Calculated properties

CdRh2O4 (cadmium rhodium oxide) (Fd-3m, cubic); HSE06; calculated electronic band gap 2.8 eV
post-perovskite CaPtO3; HSE06; calculated electronic band gap 3.1 eV
In2TeSe2 (I41md, tetragonal); DD-r²SCANH with spin-orbit coupling; calculated electronic band gap 2.5 eV
Li2SiO3 (Cmc21); HSE06; calculated electronic band gap 7.2 eV
KLaTe2 (potassium lanthanum telluride) (R-3m, rhombohedral); r²SCAN+rVV10; calculated electronic band gap 1.9 eV
Ti8V24BC8 (Pm, monoclinic), non-spin-polarized; r2SCAN; calculated electronic band gap 0.0 eV
cryolite-type K3ErF6 (P21/c, monoclinic); DD-r²SCANH (remark: 4f levels left out); calculated electronic band gap 12.7 eV
MnW7(P2O7)8 (P-1, triclinic); r²SCAN+U; calculated electronic band gap 0.8 eV
K3Mg2F7 (potassium magnesium fluoride) (I4/mmm, tetragonal); HSE06; calculated electronic band gap 9.1 eV
NaYTe4 (sodium yttrium telluride) (P4/nbm, tetragonal); r²SCAN+rVV10; calculated electronic band gap 0.2 eV
Ba15CdZr12Ti4O48 (Cm, monoclinic); r²SCANh; calculated electronic band gap 4.0 eV
TlBaVO4 (thallium barium vanadium oxide) (Pnma, orthorhombic); HSE06; calculated electronic band gap 4.6 eV
BaCu2SnS4 (barium copper tin sulfide) (P3121, trigonal); r²SCANh; calculated electronic band gap 1.5 eV [experimental value: band gap = 1.96 eV (powder, 295 K, diffuse reflectance)]
AgMg2InTe4 (I-42m); HSE06; calculated electronic band gap 2.0 eV
TlSrO2 (thallium strontium oxide) (Cmmm, orthorhombic); r2SCAN; calculated electronic band gap 0.3 eV
TlSO3F (Pnma, orthorhombic); HSE06; calculated electronic band gap 6.2 eV
Pb4Bi2Te7 (lead bismuth telluride) (R-3m, rhombohedral); HSE06; calculated electronic band gap 1.0 eV
AgGe3Te4 (Pm, monoclinic); r2SCAN; calculated electronic band gap 0.0 eV
Pb2PrSbO6 (R-3, rhombohedral); HSE06 (remark: 4f levels left out); calculated electronic band gap 4.0 eV
intermetallic Pr3Ni4Ga2 (C2/m, monoclinic); r2SCAN (remark: 4f levels left out); calculated electronic band gap 0.0 eV
wurtzite-derived Zn3WN4; HSE06; calculated electronic band gap 3.9 eV [experimental value: band gap = 4.0 eV (powder, diffuse reflectance)]
CsRu2S2 (cesium ruthenium sulfide) (I4/mmm, tetragonal); r2SCAN; calculated electronic band gap 0.0 eV
AgZn2BO4 (I-42m, tetragonal); HSE06; calculated electronic band gap 2.1 eV
Mg3BN3 (P4/mmm); HSE06; calculated electronic band gap 1.3 eV
ordered Mg0.8Cd0.2Se (P3m1, trigonal); an optimally tuned hybrid with spin-orbit coupling; calculated electronic band gap 3.4 eV
Ba5PbTa36O96 (C2); HSE06; calculated electronic band gap 3.8 eV
YBi3Si6O18 (P3, trigonal); r²SCANh; calculated electronic band gap 5.1 eV
V6MnGe (Pmna); r2SCAN; calculated electronic band gap 0.0 eV
SrSn3O4 (P-62c); r2SCAN; calculated electronic band gap 2.0 eV
PbAlO(BO3) (Pnma); HSE06; calculated electronic band gap 4.0 eV
Hf3Ta2Al3 (P63/mcm), no spin; r2SCAN; calculated electronic band gap 0.0 eV
ZnZr6N3 (zinc zirconium nitride) (P21/m, monoclinic); HSE06; calculated electronic band gap 0.0 eV